DFT results

| crystal | space group | system | measured | functional | remark | result |
|---|---|---|---|---|---|---|
| Fe₂MnO₄ | I-4 | - | Fe2MnO4 (jacobsite, Fd-3m): saturation magnetisation 0.503 T; Fe2MnO4 (spinel, Fd-3m): ordered moment 4.6 μB (for Mn, 4.2 K, tetrahedral A site, neutron diffraction) | r2SCAN+U | - | maximum local moment m_max 4.05 Bohr magnetons; magnetization 0.60 T; min(E_non-FM) − E_FM -278.8 meV per magnetic atom |
| FeAuC₃N₃ | Aem2 | - | - | DFT (r2SCAN) | the magnetic order is undecided | maximum local moment m_max 3.22 Bohr magnetons |
| BiGeF₅ | P2₁ | - | - | DFT-PBE | - | volume per atom 19.5 Å³/atom |
| ReSrO₃ | Pm-3m | spins: c | - | r2SCAN with spin-orbit coupling | - | E_inv (r2SCAN, negative for inverted bands) 1.42 eV |
| Al₂BeC₂ | P6₃/mmc | - | - | DFT-PBE | - | E_form -0.01 eV atom⁻¹ |
| LiAlCrVO7 | C2 | - | - | DFT (r2SCAN) | - | E_form -2.48 eV atom⁻¹ |
| ThCs₂F₆ | Fm-3m | - | - | r2SCAN+rVV10 | - | rigidity modulus 3 GPa; Young modulus 9 GPa |
| Rh₇Mg₄As₆ | Im-3m | - | - | DFT (r2SCAN) | - | ρ 7.96 g/cm3; ΔE vs. competing phases -74 meV per atom; cohesive energy (E_coh) 4.36 eV atom⁻¹; DOS at the Fermi level 0.33 per eV per atom |
| SrRu2GeSi | Fdd2 | - | - | DFT-PBE | - | E_form -0.57 eV atom⁻¹ |
| FeZrSb | F-43m | - | - | DFT-PBE | - | maximum local moment m_max 1.19 Bohr magnetons; magnetization 0.20 T; Fermi-level spin polarization magnitude 100 %; min(E_non-FM) − E_FM 36 meV per magnetic atom |
| TiRbCl₄ | Cmcm | - | - | r2SCAN+U+rVV10 | - | net magnetic moment μ 0.00 μ_B/atom |
| IrFe₃ | Fm-3m | - | - | DFT (r2SCAN) | - | volume per atom 12.7 Å³/atom |
| VCdTlO₄ | Cc | - | - | DFT (r2SCAN) | - | E_form -1.88 eV atom⁻¹ |
| PtCoLaBaO₆ | R-3 | - | - | r2SCAN+U | - | net magnetic moment μ 0.10 μ_B/atom |
| Ti₂GdLiO₆ | Pmn2₁ | - | - | r2SCAN+U | - | E_form -3.31 eV atom⁻¹ |
| RbPbBr3 | Pnma | - | - | DFT (r2SCAN) | - | ρ 4.90 g/cm3; ΔE vs. competing phases -5 meV per atom; cohesive energy (E_coh) 2.98 eV atom⁻¹ |
| PtMgNaSi | P6₃mc | - | - | DFT (r2SCAN) | - | E_form -0.52 eV atom⁻¹ |
| MgMn4S8 | R-3m | - | - | DFT (r2SCAN) | - | volume per atom 19.3 Å³/atom |
| Co₂NaRbO₄ | I-4 | - | - | DFT (r2SCAN) | - | E_form -1.40 eV atom⁻¹ |
| GeH3AsO6 | Pc | - | - | r2SCAN+rVV10 | - | E_form -1.30 eV atom⁻¹ |
| TiSr₃O₅ | C2 | - | - | hybrid DFT (HSE06) | - | calculated E_g (direct) 4.06 eV |
| SnO | P2₁3 | - | SnO (P4/nmm): density 6.45 g/cm³ (given as specific gravity), cohesive energy 837.1 kJ/mol, or 4.338 eV per atom (standard enthalpy of atomisation at 298 K) | DFT-PBE | - | ρ 5.88 g/cm3; ΔE vs. competing phases 85 meV per atom; cohesive energy (E_coh) 4.32 eV atom⁻¹ |
| CePt | Cmcm | - | volume 23.78 Å³/atom (diffraction) | DFT-PBE | - | volume per atom 23.7 Å³/atom |
| CsZn4As3 | P4/mmm | - | - | r2SCAN+rVV10 | - | ρ 5.65 g/cm3; ΔE vs. competing phases -41 meV per atom; cohesive energy (E_coh) 2.49 eV atom⁻¹ |
| ordered In₀.₅Al₀.₅N | I-42d | - | - | r2SCAN+rVV10 | - | ρ 5.58 g/cm3; ΔE vs. competing phases 31 meV per atom; cohesive energy (E_coh) 4.88 eV atom⁻¹ |
| Co₂Na₅S₄Br | I4mm | - | - | r2SCAN linear response, Monte Carlo | - | linear-response Néel temperature T_N 142 K |
| CrCs₂O₃ | Cmcm | - | - | r2SCAN+U | - | ρ 4.52 g/cm3; ΔE vs. competing phases 47 meV per atom |
| α-cristobalite GeO2 | P41212 | - | GeO2 (P42/mnm): volume 9.20 Å³/atom (diffraction) | DFT (r2SCAN) | - | volume per atom 14.7 Å³/atom |
| V₂LiNaO₆ | C2 | spin-unpolarized | - | DFT (r2SCAN) | - | calculated E_g (direct) 3.57 eV |
| FeCuS₂ | Pna2₁ | - | - | r2SCAN linear response, mean field | - | Néel temperature in the mean-field approximation (linear response) 1307 K |
| VCrLiF₆ | P-31c | - | - | DFT (r2SCAN) | - | net magnetic moment μ 0.67 μ_B/atom |
| V2O5 | C2/m | - | - | r2SCAN+rVV10 | - | calculated monolayer E_g,dir − E_g 0.33 eV; single-layer E_vac − E_VBM (E_vac − E_F for a metal) 9.59 eV; vacuum level offset ΔE_vac between the two sides of an isolated layer 0.00 eV; calculated band gap shift of the free-standing single layer relative to the bulk 0.10 eV; net magnetic moment per unit area of a freestanding monolayer 0 μB per nm² |